Calculations on rhombohedral Al$_{2}$PSb (R3m) (at 1 gigapascals) with mTASK yield a theoretical minimum direct energy gap of 2.097 eV.

With hybrid DFT (HSE06), we obtain for rhombohedral ScZn$_{3}$InO$_{6}$ (R3m) a theoretical minimum direct energy gap of 2.601 eV.

With r²SCAN+D3(BJ), we obtain for orthorhombic InGaO$_{3}$ (Cmc2$_{1}$) a theoretical minimum direct energy gap of 2.315 eV. Experimentally, InGaO3 (β-Ga2O3 type, C2/m) has a band gap of 3.3 eV (approximate).

With LAK, we obtain for orthorhombic GaB$_{3}$Sb$_{3}$As (Pmm2) a theoretical minimum direct energy gap of 1.028 eV.

With DFT-PBEsol, we obtain for Sc2CuAgSn2S6 (Cm) (+2% uniaxial strain along [100]) a theoretical minimum direct energy gap of 1.088 eV.

With evGW@r²SCAN, we obtain for trigonal SrGaPO (P3m1) (fixed BaGaPO cell) a theoretical minimum direct energy gap of 2.875 eV.

With DD-PBE0, we obtain for orthorhombic In$_{2}$Al$_{3}$As$_{3}$Sb$_{2}$ (Imm2) a theoretical minimum direct energy gap of 0.806 eV.

Calculations on B3 ZnO (+2.4% uniaxial deformation along [001], cell otherwise fixed) with rSCAN yield a theoretical minimum direct energy gap of 1.078 eV. Experimentally, unstrained ZnO (zinc blende, F-43m) has a band gap of 3.27 eV.

With hybrid DFT (HSE06), we obtain for rhombohedral CdZn$_{4}$S$_{5}$ (R3m) (fixed CdZn$_{4}$Se$_{5}$ cell) a theoretical minimum direct energy gap of 2.251 eV. As measured, CdZn4S5 (alloy, F-43m) has a band gap of 3.25 eV (film, 190 nm, optical absorption).

Calculations on rhombohedral Zn$_{5}$S$_{2}$Se$_{2}$Te (R3m) with hybrid DFT (HSE06) yield a theoretical minimum direct energy gap of 1.239 eV.

With hybrid DFT (HSE06), we obtain for rhombohedral Mg$_{2}$HgZn$_{2}$S$_{5}$ (R3m) (fixed Mg$_{2}$HgZn$_{2}$Se$_{5}$ cell) a theoretical minimum direct energy gap of 1.718 eV.

With DFT (r2SCAN), we obtain for tetragonal MgCu$_{2}$SiS$_{4}$ (I-42m) (under biaxial strain of +2.25% in the (001) plane) a theoretical minimum direct energy gap of 2.006 eV. In experiments on unstrained MgCu2SiS4 (Pmn21), the band gap is 3.2 eV (powder, UV/Vis/NIR diffuse reflectance).

Calculations on monoclinic Al$_{4}$N$_{3}$P (Pm) with hybrid DFT (HSE06) yield a theoretical minimum direct energy gap of 1.439 eV.

Calculations on trigonal Al$_{3}$PAsSb (P3m1) with DFT-PBEsol yield a theoretical minimum direct energy gap of 0.629 eV.

Calculations on Pb2MgSn2S5 (R-3m) (on the lattice of Pb2CdSn2S5) with hybrid DFT (HSE06) yield a theoretical minimum direct energy gap of 0.642 eV.

With DFT (r2SCAN), we obtain for tetragonal Ca$_{4}$AsSeSCl (I-4m2) ([100] axis strained uniaxially by +0.5%) a theoretical minimum direct energy gap of 1.793 eV.